First-principles data

| Formula | Symmetry | Case | Functional | Result | experiment |
|---|---|---|---|---|---|
| Ag3PS4 | I-42m | - | DD-RSH-CAM with spin-orbit coupling | calculated difference between the lowest direct and fundamental band gaps (E_dir − E_g) in DD-RSH-CAM 0.33 eV | - |
| Li2TiTeO6 | R3 | - | r²SCAN+rVV10 | theoretical density 4.86 g cm⁻³; E_hull (compound itself excluded from the hull) -15 meV atom⁻¹; E_coh 5.01 eV/atom | - |
| CsCaICl2 | Cmcm | - | r²SCAN+rVV10 | electron effective mass m* 0.81 mₑ | - |
| SbOCl | P21/m | - | r²SCAN+rVV10 | formation energy -1.32 eV/atom | SbOCl (P21/c): formation enthalpy = -374 kJ/mol |
| PdBi2 | Fm-3m | - | r²SCAN+rVV10 | solar absorption efficiency of a flat surface 28 %; plasmonic figure of merit −ε′/ε″ at 800 nm 0.63 | - |
| Cu2HgTeI2 | Cmc21 | - | r²SCAN+rVV10 | atomic volume 29.5 Å3/atom | - |
| Na4BN2(N3) | P2/m | - | r2SCAN | theoretical density 2.16 g cm⁻³; E_hull (compound itself excluded from the hull) 41 meV atom⁻¹; E_coh 3.84 eV/atom | - |
| AgBaO2 (silver barium oxide) | Cmcm | - | r²SCAN+rVV10 | theoretical density 6.48 g cm⁻³; E_hull (compound itself excluded from the hull) 65 meV atom⁻¹; E_coh 4.38 eV/atom; DOS at the Fermi level 0.16 per eV per atom | - |
| Te4I3Cl | Pm | - | optB86b-vdW | magnetization M 0.00 Bohr magnetons per atom | - |
| L12 Mg3In | Pm-3m | - | r2SCAN | phonon-limited resistivity at 300 K along the most conductive direction (r2SCAN) 6.16 uOhm cm | - |
| matlockite-type CaIF | P4/nmm | - | HSE06 | calculated min. direct gap 5.37 eV | - |
| RbCuTe2 (rubidium copper telluride) | P4/nmm | - | r²SCAN+rVV10, for the best-conducting or the mean polarisation | energy ħω_pl of the lowest plasma resonance (highest-conductivity or mean polarisation) 2.70 eV | - |
| Na2SnO3 | C2/m | - | r²SCAN+rVV10 | frequency of the softest optical mode at the Brillouin-zone center 126 cm⁻¹; highest zone-centre phonon wavenumber with the longitudinal-optical (LO) correction 611 cm⁻¹ | - |
| Cs2SnF4 (cesium tin fluoride) | Fmm2 | - | r2SCAN | magnetization M 0.00 Bohr magnetons per atom | - |
| (NF3)(BrF5) | Cm | start: r²SCAN | GW (G0W0 from r²SCAN) | calculated electronic band gap 8.81 eV | - |
| LiRaCl3 (lithium radium chloride) | Pm-3m | - | r²SCAN+rVV10 | calculated electronic band gap 5.20 eV | - |